Compound  Space group  System  Functional  Volume [Å³/atom]  experiment
rhombohedral ZnSrBaGe  #160  -  PET-OMat-S (machine-learned potential)  36  -
SiGe4C  I-4m2  at 3 GPa  mBEEF  18  -
orthorhombic silicon diselenide  #72  at p = 8 GPa  DFT (LDA)  20  SiSe2 (Ibam) at ambient pressure: volume 28.25 Å³/atom (diffraction)
trigonal Cd5MgSe6  #156  -  PET-OMAD-S+D3(BJ) (machine-learned potential)  27  -